Simulation summary

Formula & Space group & System & experiment & Functional & Remark & Result \\
\hline
C49 Si2Zr & - & (001) surface, 5.5 Å film & Si2Zr (Cmcm): work function 3.95 eV & PBE & - & work function 4.28 eV \\
FeNiB2 & Pmn21 & - & - & PBE & - & heat of formation -0.33 eV per atom \\
CaGa2 & - & (10-10)-cut slab, about 8 Å thick & - & PBEsol+D3(BJ) & doubtful & electronic DOS in a window of about ±0.2 eV centered on the Fermi energy 0.730 states/eV per atom \\
In2SeS & - & sheet & - & PBE+D3 & doubtful & VBM depth below vacuum 6.21 eV \\
F4MnNi & Cmmm & point defect V_F× (next to 2 Mn and 1 Ni), 24-atom cell & - & PBEsol & - & average outward breathing displacement of the defect's nearest neighbours -0.156 Å; maximum host-atom displacement Δr_max 0.323 Å \\
Sb & - & (10-11) film, about 11 Å thick, with Bi for the outermost Sb & - & RPBE & doubtful: a label or description may not fit the structure that was computed & work function 3.62 eV \\
monoclinic InSe & C2/m & sheet, 2 layers & - & LDA & - & VBM depth below vacuum 5.67 eV \\
Hf2Se6Ta & P-3m1 & point defect Sb_Se (site 2 of 3), 1 in 24 & - & rev-vdW-DF2 & doubtful & substitution energy 1.58 eV \\
Sb2SnZn & R3m & - & - & LDA & - & electronic DOS in a window of about ±0.2 eV centered on the Fermi energy 0.120 states/eV per atom \\
ordered Cd0.5Zn0.5Cl2 & P2/m & - & - & PBE & - & electron effective mass 0.37 m_e \\
AuIrSn2Zr2 & R3m & - & - & PBEsol & doubtful & direction-averaged hole mass mh (harmonic mean) 0.513 m_e \\
CrFeTe2 & P-3m1 & - & - & AM05 & - & net magnetic moment μ 1.00 μ_B/atom \\
Co4NbTi & F-43m & point defect V_Ti×, 24-atom cell & - & PBE & - & electronic DOS in a window of about ±0.4 eV centered on the Fermi energy 1.422 states/eV per atom; degree of spin polarisation around EF -0.92 %; cell spin magnetic moment 0.334 Bohr magnetons; largest local magnetic moment (spin contribution) 0.051 Bohr magnetons \\
anatase TiO2 & I41/amd & (110) surface, 12.0 Å film & TiO2 (anatase, I41/amd): mean surface energy 0.7 J/m² & PBEsol & - & surface formation energy 1.25 J m-2 \\
ordered TaGa0.5Al0.5 & Pmmm & (110) surface, 7.0 Å film & - & PBE & - & electronic DOS in a window of about ±0.2 eV centered on the Fermi energy 0.558 states/eV per atom \\
Li2S & Immm & P substituting for S, under +3.6% of biaxial strain in the (110) plane, 1 in 8 & - & PBEsol & - & substitution energy 3.69 eV \\
AsGa & - & - & volume 22.59 Å³/atom (diffraction) & PBE & - & volume 23.7 Å³ per atom \\
D023 ZrAl3 & I4/mmm & (100) surface, 8.0 Å film & ZrAl3 (phase not stated): work function 3.31 eV (1400 K, approximate) & r²SCAN & - & work function 4.33 eV \\
K2NiO2 & I4/mmm & under -1% of biaxial strain in the (001) plane & - & PW91 & - & largest local magnetic moment (spin contribution) 1.264 Bohr magnetons \\
C6PbSi5 & P3m1 & point defect O_i×, 36-atom cell, from the pure elements & - & MACE-MPA-0 (machine-learned potential) & - & ΔEf -0.53 eV \\
GeTe & Pnma & (001) surface, 8.5 Å film & GeTe (R3m): electron affinity 4.2 eV (2e+20 carriers per cm³, from Al-Al2O3-GeTe junction, tunnelling) & PBEsol & - & EA 4.10 eV \\
ZnCdSi2Bi4 & I-4 & - & - & r²SCAN & - & volume 32.1 Å³ per atom \\
ordered CdSe0.75S0.25 & P-43m & point defect V_Cd×, 32-atom cell & - & PBEsol+D3 & doubtful: the moment doesn't fit the electron count, so bands are partly filled on this k-mesh & cell spin magnetic moment 0.860 Bohr magnetons; largest local magnetic moment (spin contribution) 0.127 Bohr magnetons \\
NaI & Fm-3m & (110) surface, 9.1 Å film & NaI (Fm-3m): electron affinity 1.5 eV & PBEsol & - & EA 2.41 eV \\
Ag5Li2 & C2/m & (100) surface, 14.6 Å film & - & PBE & - & work function 3.91 eV \\
ε-FeSi & - & (001) surface, 6.6 Å film & - & SevenNet-0 (machine-learned potential) & - & surface formation energy 1.95 J m-2 \\
ordered Ga0.5In0.5As0.5Sb0.5 & R3m & (11-20) surface, 4.4 Å film & - & PBE & - & nearest-neighbor distance averaged over all atoms 2.562 Å; z_max − z_min of the slab's atomic positions 3.187 Å; shortest interatomic distance 2.441 Å \\
Ge2PbSn & Pmn21 & (100) surface, 8.8 Å film & - & LDA & doubtful: it includes the strain energy of another functional's geometry & surface formation energy 0.82 J m-2 \\
GeSb2Se2Te2 & - & sheet & - & PBEsol & doubtful & EA 5.04 eV \\
NTi & - & - & formation enthalpy -336 kJ/mol (NaCl type, 298 K) & PBE & - & heat of formation -1.74 eV per atom \\
F3H6La2Y & R-3m & - & - & SevenNet-l3i5 (machine-learned potential) & - & polycrystalline shear modulus in the Voigt-Reuss-Hill approximation 23.10 GPa; Hill Young's modulus EH 63.87 GPa; ω_max(Γ) of the simulation cell 1754 cm-1; formation energy referenced to the P6/mmm phases of LaH2F and YH2F 6.026 meV/atom \\
BaPtSi3 & I4mm & Ca substituting for Ba, 1 in 5 & - & r²SCAN & - & lattice parameter a 4.399 Å; cell length c 9.976 Å; doped-site bond distance d_avg, averaged over the 17 nearest neighbours 3.309 Å; change in average atomic volume -2.081 % \\